{"formula": "PbZrO3", "sg": "P21/m", "xc": "PBEsol", "remark": "without LO-TO splitting", "top zone-centre optical mode [1/cm]": 640}
{"formula": "TiTaNbAl", "sg": "F-43m", "xc": "r2SCAN", "remark": "without LO-TO splitting", "top zone-centre optical mode [1/cm]": 310}
{"formula": "Sr3PdAl3Ge2", "sg": "P-62m", "xc": "MACE-MPA-0 (machine-learned potential)", "remark": "without LO-TO splitting", "top zone-centre optical mode [1/cm]": 233}
{"formula": "BaMgOPo", "sg": "P63mc", "case": "(0001) biaxial strain, ε = +2%", "xc": "HSE06", "remark": "without LO-TO splitting", "top zone-centre optical mode [1/cm]": 636}
{"formula": "CaGe4O9", "sg": "C2", "case": "-0.5% biaxial strain in the (010) plane", "xc": "r2SCAN", "remark": "without LO-TO splitting", "top zone-centre optical mode [1/cm]": 910}
{"formula": "1T-SnSe2", "sg": "P-3m1", "case": "+1.5% uniaxial strain parallel to [11-20]", "xc": "rVV10", "remark": "without LO-TO splitting", "top zone-centre optical mode [1/cm]": 218}
{"formula": "NiAs-type BaO", "case": "(10-10) biaxial strain, ε = -1%", "xc": "PBEsol", "remark": "without LO-TO splitting", "top zone-centre optical mode [1/cm]": 435, "measured": "unstrained BaO (Fm-3m): highest zone-centre phonon 146 cm⁻¹ (infrared TO mode)"}
{"formula": "Rb2TlInBr4", "sg": "P2/m", "case": "on the lattice of K2TlInBr4", "xc": "r2SCAN", "remark": "without LO-TO splitting", "top zone-centre optical mode [1/cm]": 104}
{"formula": "A15 Mo3Sn", "sg": "Pm-3n", "case": "(001) biaxial strain, ε = -1%", "xc": "CHGNet 0.3.0 (machine-learned potential)", "remark": "without LO-TO splitting", "top zone-centre optical mode [1/cm]": 178}
{"formula": "CrCuTe4", "sg": "P2/m", "case": "(100) biaxial strain, ε = -3%", "xc": "MACE-MPA-0 (machine-learned potential)", "remark": "without LO-TO splitting", "top zone-centre optical mode [1/cm]": 213}
{"formula": "BaLaN4", "sg": "C2", "xc": "PBEsol", "remark": "without LO-TO splitting", "top zone-centre optical mode [1/cm]": 1468}
{"formula": "Ca3Al", "sg": "Pm-3m", "xc": "r2SCAN", "remark": "without LO-TO splitting", "top zone-centre optical mode [1/cm]": 220}
{"formula": "Sn2Mg2S3Se", "sg": "Pmm2", "xc": "PBEsol", "remark": "without LO-TO splitting", "top zone-centre optical mode [1/cm]": 324}
{"formula": "BeCd2O3", "sg": "Imm2", "case": "(001) in-plane biaxial strain of -2.4%, no out-of-plane cell relaxation", "xc": "HSE06", "remark": "without LO-TO splitting", "top zone-centre optical mode [1/cm]": 816}
{"formula": "Ba2MnZn2As2O2", "sg": "I4/mmm", "case": "-0.5% biaxial strain in the (001) plane", "xc": "PBEsol", "remark": "without LO-TO splitting", "top zone-centre optical mode [1/cm]": 385}
{"formula": "SnCdTe2", "sg": "P3m1", "xc": "LDA", "remark": "without LO-TO splitting", "top zone-centre optical mode [1/cm]": 177}